Calculated properties

compound & symmetry & system & method & result & measured \\
\hline
orthorhombic Ga3PtSc2YGe2(010) & Amm2, #38 & 11.9 Å film & HSE06 & WF 3.6 eV & - \\
tetragonal Ni2NdGe2(100) & I4/mmm, #139 & 4.1 Å film & PBEsol & WF 4.0 eV & - \\
Ag3O & P-31m & - & r2SCAN & cell volume per atom 15 Å³ per atom & volume 15.16 Å³/atom (diffraction) \\
orthorhombic AlIn2Sb3(010) & Imm2, #44 & 20.3 Å film & HSE06 & calculated band gap 1.2 eV & - \\
hexagonal InCu2Mg(10-10) & P63/mmc, #194 & 11.3 Å film & LDA & WF 4.2 eV & - \\
hexagonal Cu4Mn3Ge2(10-10) & P-62m, #189 & 6.0 Å film & HISS & calculated band gap 0.0 eV & - \\
hexagonal SnTi4PN2 & P-6m2, #187 & - & vdW-DF3-opt1 & mean density of states in a window of roughly ±0.4 eV centred on EF 0.529 states/eV per atom & - \\
tetragonal Ga3Fe & P42/mnm, #136 & Pt_Fe center, 1 in 8 & PBEsol+DMFT & maximum PM-phase persistent d-shell moment 0.412 Bohr magnetons; largest instantaneous d-shell magnetic moment 1.665 Bohr magnetons & - \\
orthorhombic Zn2SnTiHf2N2 & Amm2, #38 & - & PBEsol & mean density of states in a window of roughly ±0.4 eV centred on EF 0.546 states/eV per atom; maximum phonon frequency at Γ (simulation cell) 433.8 1/cm & - \\
tetragonal Cu2Hf & I4/mmm, #139 & - & PET-OMat-S (machine-learned potential) & enthalpy of formation -0.1 eV/atom & - \\
monoclinic ordered In0.5Ga0.5AlS2Se & Cm, #8 & - & HSE06+D3 & hole conductivity effective mass (directional harmonic mean) 0.881 m₀; alloy formation enthalpy from the Cmc21 parent compounds InAlS2Se and GaAlS2Se 5.931 meV atom⁻¹ & - \\
ScMnSi & P4/nmm & - & PBEsol & bulk elastic modulus 120 GPa & - \\